{"compound": "VZrCl6", "space_group": "P-31c", "method": "r2SCAN+U+rVV10", "remark": "the magnetic order is undecided", "max. atomic moment [Bohr magnetons]": 2.45, "magnetization [T]": 0.00, "energy of the lowest non-ferromagnetic order relative to the ferromagnetic state [meV per magnetic atom]": 0.0}
{"compound": "Nb3ScB8", "space_group": "P6/mmm", "method": "r²SCAN", "V/N [Å³/atom]": 9}
{"compound": "Pd2SrGe2", "space_group": "I4/mmm", "method": "PBE", "V/N [Å³/atom]": 20}
{"compound": "KNbCl6", "space_group": "F-43m", "method": "r2SCAN+rVV10", "V/N [Å³/atom]": 29}
{"compound": "Mo3S4", "space_group": "Fmm2", "system": "no spin", "method": "r²SCAN", "ΔEf [eV per atom]": -0.7}
{"compound": "Pd2MnY", "space_group": "Fm-3m", "method": "r²SCAN", "net magnetic moment μ [μB/atom]": 1.1}
{"compound": "PdV5", "space_group": "F-43m", "method": "PBE", "density [g/cm³]": 7.12, "energy above the convex hull of competing phases [meV per atom]": 166, "cohesive energy Ec [eV per atom]": 5.03, "density of states at the Fermi energy [per eV per atom]": 1.11}
{"compound": "BiMnO3 (bismuth manganite)", "space_group": "Cc", "method": "r2SCAN+U+rVV10", "net magnetic moment μ [μB/atom]": 0.8, "experiment": "BiMnO3 (monoclinic distorted perovskite, C2/c): saturation moment per atom = 0.784 μB (magnetization)"}
{"compound": "Ni3Gd", "space_group": "R-3m", "method": "r²SCAN", "shear modulus [GPa]": 58.4, "elastic modulus (E) [GPa]": 154}
{"compound": "YRbS2", "space_group": "R-3m", "method": "r2SCAN+rVV10", "density [g/cm³]": 3.67, "energy above the convex hull of competing phases [meV per atom]": -205, "cohesive energy Ec [eV per atom]": 5.01}
{"compound": "tetragonal BiOBr", "space_group": "P4/nmm", "method": "vdW-DF-cx", "density [g/cm³]": 8.13, "energy above the convex hull of competing phases [meV per atom]": -98, "experiment": "density = 8.082 g/cm³ (tetragonal, E0_1 type)"}
{"compound": "CsPd3S4", "space_group": "P6/mmm", "method": "r²SCAN", "V/N [Å³/atom]": 27}
{"compound": "quadruple perovskite Mn4Cu3CaO12", "method": "r2SCAN+U", "density [g/cm³]": 5.72, "energy above the convex hull of competing phases [meV per atom]": 1}
{"compound": "K2PdCl6", "space_group": "I4/mmm", "method": "r²SCAN", "ΔEf [eV per atom]": -1.3, "experiment": "K2PdCl6 (Fm-3m): formation enthalpy = -1187 kJ/mol (single crystal, 298 K)"}
{"compound": "InMnCl3", "space_group": "Pm-3m", "method": "r2SCAN+U", "ΔEf [eV per atom]": -1.4}
{"compound": "GaMnLa2O6", "space_group": "P21/c", "method": "PBE", "density [g/cm³]": 6.62, "cohesive energy Ec [eV per atom]": 5.98}
{"compound": "AgBI4", "space_group": "I-4", "method": "r²SCAN", "net magnetic moment μ [μB/atom]": 0.0}
{"compound": "GeSi2O6", "space_group": "C2", "method": "r2SCAN0", "net magnetic moment μ [μB/atom]": 0.0}
{"compound": "In2CsSbO6", "space_group": "C2/m", "method": "r²SCAN", "density [g/cm³]": 4.99, "energy above the convex hull of competing phases [meV per atom]": 3, "cohesive energy Ec [eV per atom]": 4.28}
{"compound": "Cu2TeCl6", "space_group": "R-3", "method": "r2SCAN+rVV10", "computed E_gap [eV]": 1.6}
{"compound": "PbPdBr6", "space_group": "R-3", "method": "r2SCAN+rVV10", "V/N [Å³/atom]": 30}
{"compound": "NaCl (table salt)", "space_group": "P-1", "method": "r²SCAN", "V/N [Å³/atom]": 35, "experiment": "NaCl (Fm-3m): volume = 22.43 Å³/atom (298 K, diffraction)"}
{"compound": "YP3O9 (yttrium metaphosphate)", "space_group": "C2221", "method": "r2SCAN0", "net magnetic moment μ [μB/atom]": 0.0}
{"compound": "CdPbCs2F6", "space_group": "Fm-3m", "method": "PBE", "ΔEf [eV per atom]": -2.5}
{"compound": "In5Ni9Ti3Hf2", "space_group": "C2", "method": "r²SCAN", "V/N [Å³/atom]": 15}
{"compound": "ScKSe2", "space_group": "R-3m", "method": "r2SCAN+rVV10", "computed E_gap [eV]": 1.7}
{"compound": "epsilon-FeSi-type nickel monosilicide", "method": "PBE", "bulk modulus B [GPa]": 180, "experiment": "bulk modulus = 161 GPa (powder, diamond anvil cell XRD at room temperature)"}
{"compound": "HgNi2Sc2", "space_group": "Cmmm", "method": "r²SCAN", "V/N [Å³/atom]": 17}
{"compound": "RhSe", "space_group": "P63/mmc", "method": "r²SCAN", "shear modulus [GPa]": 29, "elastic modulus (E) [GPa]": 83}
{"compound": "LuLi3O3", "space_group": "R-3", "method": "HSEsol", "V/N [Å³/atom]": 10}
{"compound": "WYBa2O6", "space_group": "Fm-3m", "method": "r²SCAN", "ΔEf [eV per atom]": -3.1}
{"compound": "AlOF", "space_group": "P21/c", "method": "HSE06+D3", "ΔEf [eV per atom]": -3.4}